Simulation summary

Q: What does HSE give for Se incorporated on the O sublattice (Se(O)) (6-fold site) in trigonal Ba4Ir2O9 (P-3m1) (1 out of 18) (remark: doubtful)?
A: The substitution energy is 2.58 eV.

Task: estimate the r2SCAN+rVV10 result for a (111)-oriented cubic Ir3Mn surface (Pm-3m) (slab thickness = 8.7 Å).
Answer: work function 5.20 eV

In the lab, HfSiO4 (I41/amd) shows a = 6.572, c = 5.963 Å (zircon-type tetragonal, earlier structure determination).
Q: What does GGA-PBEsol give for HfSiO4 (I41/amd)?
A: The lattice constant a is 6.582 Å and the lattice constant c is 5.966 Å.

Q: What does HSE give for a neutral Sn monovacancy (V(Sn)) (site 1 of 2) in tetragonal HfS8Sn2Zr (I-4m2) (cell size N_atoms = 24)?
A: The computed widest gap near the Fermi level is 1.071 eV and the computed gap between filled and empty levels is 1.071 eV.

Q: What does r2SCAN+rVV10 give for Mn incorporated on the Cd sublattice (Mn(Cd)) (next to 1 S and 3 Te) in rhombohedral CdMgSTe (R3m) (1 out of 8)?
A: The net spin moment of the cell is 5 μB and the largest spin moment on one atom is 4.290 μB.

Task: estimate the r²SCAN result for rhombohedral CuRu3Ta2Ti2 (R3m).
Answer: computed band gap 0.00 eV

Q: What does r²SCAN give for C incorporated on the O sublattice (C(O)) in trigonal O6Ru2Sr (P-31m) (C doping level: 5.56%) (remark: doubtful)?
A: The net spin moment of the cell is 8 μB and the largest spin moment on one atom is 1.666 μB.

Task: estimate the PBEsol+DMFT result for orthorhombic BNTi2 (Cmcm).
Answer: largest lasting moment of a d shell in the paramagnet 0.089 μB and largest instantaneous moment of a d shell 1.550 μB

Task: estimate the GGA-PBEsol result for monoclinic AgAl5Co2Cu2 (Cm).
Answer: volume 13.6 Å³/atom

Measurements on undoped ZnS (β (cubic)) find a band gap of 3.6 eV (direct).
Q: What does PBE0 give for Ti incorporated on the Zn sublattice (Ti(Zn)) (site 3 of 8) in trigonal ZnS (zinc sulphide) (P3m1) (1 out of 24) (remark: doubtful)?
A: The computed widest gap near the Fermi level is 2.269 eV.

Task: estimate the optB86b-vdW result for a (100)-oriented monoclinic SeSnTe surface (C2/m) (slab thickness = 5.8 Å).
Answer: density of states within about 0.2 eV of the Fermi level 0.243 states/eV per atom

Q: What does MACE-MPA-0 (machine-learned potential) give for hexagonal AsNaRb2 (P6_3/mmc)?
A: The formation energy is -0.33 eV/atom.

Q: What does HSE give for Se incorporated on the O sublattice (Se(O)) (next to 2 Ba and 4 Sr) in cubic ordered Ba0.25Sr0.75O (Pm-3m) (1 out of 16)?
A: The computed widest gap near the Fermi level is 3.412 eV and the computed gap between filled and empty levels is 3.412 eV.

Q: What does WC give for a (010)-oriented orthorhombic AgAl5TiW2 surface (Fmm2) (slab thickness = 6.7 Å)?
A: The density of states within about 0.2 eV of the Fermi level is 0.834 states/eV per atom.

Task: estimate the HSE result for Sn incorporated on the As sublattice (Sn(As)) in tetragonal As2Rh2Sr (I4/mmm) (1 out of 10).
Answer: substitution energy 0.57 eV

Q: What does HSE give for Cd incorporated on the Hg sublattice (Cd(Hg)) in orthorhombic HgS3Zn2 (Pmm2) (Cd doping level: 12.5%)?
A: The lattice constant a is 3.932 Å, the lattice constant b is 11.85 Å, the lattice constant c is 5.606 Å, the mean distance from the doped site to its 4 nearest neighbours is 2.523 Å and the change in volume per atom is -0.070 %.

Q: What does GGA-PBEsol give for Ag substituting for Co (14-fold site) in RuCo2Ni2Al5 (Cm) (1 in 6)?
A: The substitution energy is 1.35 eV.

Task: estimate the HSE result for monoclinic Al5Co2Ti (P2/m).
Answer: volume 13.7 Å³/atom

Task: estimate the HSE result for monoclinic Al2Ga2InP3Sb2 (C2).
Answer: energy of mixing from In3Al2P3Sb2 and Ga3Al2P3Sb2 in the Imm2 structure 3.400 meV/atom

Task: estimate the MS-PBEl result for neutral antisite Pt on the Ga sublattice (Pt(Ga)) in trigonal CaGa2Pt2Sc (P-3m1) (36-atom supercell, referenced to the pure elements) (remark: doubtful: it includes the strain energy of another functional's geometry).
Answer: formation energy 0.52 eV

Task: estimate the GGA-PBEsol result for Ga incorporated on the Zn sublattice (Ga(Zn)) (site 1 of 2) in trigonal CdHgSe3Zn (P3m1) (1 out of 6).
Answer: computed gap between filled and empty levels 0.000 eV

Q: What does HSE give for monoclinic As2Ca3PS3Y3 (Cm)?
A: The bulk modulus is 67 GPa.

Task: estimate the vdW-DF2 result for a neutral Bi vacancy (site 1 of 2) in BaBi4O6Cl2 (I4/mmm) (26-atom cell).
Answer: density of states within about 0.4 eV of the Fermi level 0.747 states/eV per atom

Task: estimate the GGA-PBEsol result for trigonal Co3Cu5Ni2 (P3m1).
Answer: density of states within about 0.4 eV of the Fermi level 0.750 states/eV per atom, spin polarisation near the Fermi level -50.31 % and largest spin moment on one atom 1.718 μB